Simulation summary

Formula & Symmetry & Case & Theory & Remark & Result & measured \\
\hline
GaBAs2 & P-4m2 & - & PBEsol & - & computed bandgap energy 0.3 eV & - \\
BInN$_{2}$ & No. 115 & +1% equibiaxial strain in (001), other strain components zero & GW (G₀W₀@PBEsol) & - & computed bandgap energy 1.6 eV & - \\
C$_{4}$MoSi$_{3}$ & No. 156 & - & PBEsol & - & second-order elastic constant C$_{33}$ 512.2 GPa; second-order elastic constant C$_{44}$ 108.3 GPa; ν (Hill average) 0.238; polycrystalline longitudinal sound velocity 9.770 km s⁻¹; transverse wave speed c$_{T}$ in a polycrystalline solid 5.730 km s⁻¹; elastic Debye temperature θ$_{D}$ 852.5 K & - \\
SrPb3Te4 & Pm-3m & - & PBEsol & doubtful & one-third of the trace of the high-frequency dielectric tensor 21.83; long-wavelength index of refraction (isotropic average) 4.673 & - \\
C & No. 227 & biaxial ε$_{∥}$ = +1%, (001) plane & PET-MAD-S 1.6 (machine-learned potential) & - & average lattice thermal conductivity at room temperature 2069 W/mK; phonon thermal conductivity perpendicular to the c-axis at room temperature 2077 W/mK; κ$_{L}$,c(300 K) 2054 W/mK; average κ$_{L}$ at room temperature (isotopically pure) 2891 W/mK & unstrained C (diamond, Fd-3m): thermal conductivity = 2000 W/(m K) (293 K), thermal conductivity = 2000 W/(m K) \\
H$_{2}$Pb & No. 136 & - & r2SCAN & - & DOS within ~0.2 eV of E$_{F}$ 0.132 states/eV per atom & - \\
CdHgS2 & P-4m2 & - & LDA & - & cell volume per atom 24 Å3/atom & - \\
antifluorite Be$_{2}$C & - & biaxial ε$_{∥}$ = +3%, (001) plane & PBEsol & - & lowest Γ-point phonon frequency excluding acoustic modes (imaginary reported as negative) 576.6 cm-1; average lattice thermal conductivity at room temperature 76.40 W/mK; phonon thermal conductivity perpendicular to the c-axis at room temperature 78.62 W/mK; κ$_{L}$,c(300 K) 71.95 W/mK; average κ$_{L}$ at room temperature (isotopically pure) 77.03 W/mK & unstrained Be2C (CaF2 type, Fm-3m): thermal conductivity = 21 W/(m K); unstrained Be2C (Fm-3m): thermal conductivity = 20.9 W/(m K) (ceramic, 293 to 697 K, hot-pressed or sintered) \\
AlRu$_{2}$Ta$_{3}$ & No. 123 & - & PBEsol & - & cell volume per atom 16 Å3/atom & - \\
BTa$_{2}$ & No. 164 & - & r2SCAN & - & bulk resistivity × MFP, basal plane 7.958 10⁻¹⁶ Ω m²; ρλ figure of merit for c-axis transport 11.41 10⁻¹⁶ Ω m² & - \\
β-HgS & No. 216 & - & PBE & - & cell volume per atom 27 Å3/atom & volume = 25.05 Å³/atom (diffraction) \\
Ge$_{2}$Si & No. 141 & biaxial ε$_{∥}$ = +3%, (001) plane & PET-OMAD-S (machine-learned potential) & - & cell volume per atom 22 Å3/atom & - \\